Crystal	Symmetry	Method	Result	lab value
zinc-blende ZnSe(110)	F-43m, No. 216	r2SCAN+rVV10	ionization energy 5.95 eV	ionisation energy 6.82 eV ((110) face)
orthorhombic Ir5 Mo1	Cmmm, No. 65	r²SCAN	bulk modulus 361 GPa	-
orthorhombic lithium chromate(V)	Pmn21, No. 31	r2SCAN+U	shear modulus 35 GPa; Young's modulus 89 GPa	-
tetragonal Hf4 N5 Zr1	I4/m, No. 87	r²SCAN	shear modulus 161 GPa; Young's modulus 405 GPa	-